Simulation summary

Formula	Space group	measured	Functional	Volume [Å³ per atom]
Cu7Mn2O8	C2/m	-	r2SCAN	12.2
BaHgO2	P-6m2	BaHgO2 (P6322): volume = 20.59 Å³/atom (diffraction)	r2SCAN	23.1
TmCuW₂O₈	P1̄, triclinic	TmCuW2O8 (P2/c): volume = 12.11 Å³/atom (diffraction)	r2SCAN	12.6
KHSO5·H2O	C2/c	-	r2SCAN+rVV10	11.4
LaCuSe₂	P2₁/c, monoclinic	volume = 23.06 Å³/atom (diffraction)	PBE	23.6
Rb2MgBeF6	Fm-3m	-	r2SCAN	12.1
KCuZnF₆	R3̄m, rhombohedral	-	r2SCAN	13.3
Os₅ZnB₄	P6̄m2, hexagonal	-	PBE	11.3